First-principles data

PBEsol+SOC predicts that ScTa₂Ru₃ [P4/mmm] (on the lattice of LaTa2Ru3) has an electronic density of states near the Fermi level (within about 0.2 eV) of 0.709 states/eV per atom.
HSE06+D3 predicts that YFI₂ [P6₃/mmc] (-1.5% biaxial strain in the (11-20) plane) has a lattice parameter a of 4.036 angstrom, a unit-cell edge length c of 15.71 angstrom, a ρ of 5.359 g/cm³, a mean nearest-neighbour (NN) spacing of 2.734 angstrom, a shortest F–neighbor distance in the first coordination shell of 2.312 angstrom and a maximum distance from F to its first-shell neighbors of 2.359 angstrom.
DFT (PBEsol) gives ZrIr₂ [Cmmm] an atomic volume of 15.9 A^3/atom. As measured, ZrIr2 (Fd-3m) has a volume of 16.61 Å³/atom (diffraction).
DFT (PBEsol) predicts that K₂HSCl [P2₁/m] (remark: without LO-TO splitting) has a highest Γ-point phonon frequency of 2573 cm^-1.
DFT (r2SCAN) gives MgHgBeS₃ [Imm2] (-1.5% biaxial strain in the (001) plane) (remark: without LO-TO splitting) a highest Γ-point phonon frequency of 544 cm^-1.
vdW-DF-cx gives zinc-blende indium phosphide an atomic volume of 26.2 A^3/atom. Experimentally, it has a volume of 25.27 Å³/atom (diffraction).
HSE03 gives CsSbTe₂ [R3m] a calculated minimum vertical band gap of 1.521 eV.
PET-MAD-S 1.6 (machine-learned potential) predicts that KRb₂Ag₃Sb₂ [R3̄m] has an elastic stiffness c44 of 7.48 GPa, a maximum zone-centre vibrational frequency of the computational cell of 195.3 cm^-1, a mixing energy relative to K₃Ag₃Sb₂ and Rb₃Ag₃Sb₂ in the R3̄m structure of 17.58 meV per atom, a VRH Poisson's ratio of 0.363, a longitudinal wave speed cL in a polycrystal of 2.286 km s⁻¹ and a speed of sound (shear waves, polycrystal) of 1.060 km s⁻¹.
r²SCAN-L gives LaRh2B2N [I4/mmm] an electronic density of states near the Fermi level (within about 0.2 eV) of 0.177 states/eV per atom.
DFT (PBEsol) gives TaAlW₂ [Fm3̄m] an elastic stiffness c44 of 129.4 GPa and a VRH Poisson's ratio of 0.389.
PBE0 gives AcBr₂I [Cmcm] (+1% uniaxial strain along [010]) a calculated minimum vertical band gap of 4.661 eV.
hybrid DFT (HSE06) predicts that AuCoPd₂As₂ [P4̄m2] has an electronic density of states near the Fermi level (within about 0.2 eV) of 0.361 states/eV per atom, an electron spin polarization in an energy window around EF of 0.42 % and a highest spin moment of any atom of 2.369 μ_B.
DFT (PBEsol) predicts that CdHg₅S₄Te₂ [P3m1] has a minimum optical phonon frequency ω_min at the Γ point (imaginary modes negative) of 14.49 cm^-1.
DFT (PBEsol) gives Be4GeSn [R-3m] a compression modulus of 86 GPa.
PET-OMat-S (machine-learned potential) gives Ba2Ni2In [R-3m] a ΔEf of -0.15 eV per atom.
PET-OMat-S (machine-learned potential) predicts that IrPdCuGa [F4̄3m] (at 10 GPa) has an atomic volume of 13.2 A^3/atom.